1. SrRh2O6 (space group P-31m): DFT-LDA (remark: doubtful) volume per atom 12.9 A^3/atom
2. Sr3MoS6 (space group C2/m): PET-MAD-S 1.6 (machine-learned potential) volume per atom 25.6 A^3/atom
3. NiPd3InSn (space group P3m1): OFR2 volume per atom 15.8 A^3/atom
4. TaW2Ti4Cr2 (space group C2/m): GGA-PBEsol volume per atom 15.0 A^3/atom
5. WFe2Pt (space group I-4m2): DFT-LDA volume per atom 12.5 A^3/atom
6. CB4Cl6O (space group R3m), at 1 GPa: rVV10 volume per atom 19.5 A^3/atom [measured: CB4Cl6O (R3m) at ambient pressure: volume = 22.69 Å³/atom (292 K, diffraction)]
7. InGaAl2BSb5 (space group Cm): PET-OMAD-S (machine-learned potential) volume per atom 27.3 A^3/atom
8. Y2NbVO8 (space group I-4m2), +1% biaxial strain in the (110) plane: GGA-PBEsol volume per atom 13.8 A^3/atom
9. C10H10Cl4N2Pt (space group C2/m), at 6 GPa: r2SCAN+D3(BJ) volume per atom 9.6 A^3/atom [measured: C10H10Cl4N2Pt (C2/m) at ambient pressure: volume = 11.74 Å³/atom (173 K, diffraction)]
10. AlBNSb (space group P3m1): r2SCAN+rVV10 volume per atom 14.1 A^3/atom
11. FeAsO4 (space group I41/a), at 6 GPa: r2SCAN+rVV10 volume per atom 9.4 A^3/atom [measured: FeAsO4 (P21/c) at ambient pressure: volume = 12.36 Å³/atom (diffraction)]
12. Ti2CoAl5 (space group P4/mmm), at 3 GPa: EAM (force field) volume per atom 15.6 A^3/atom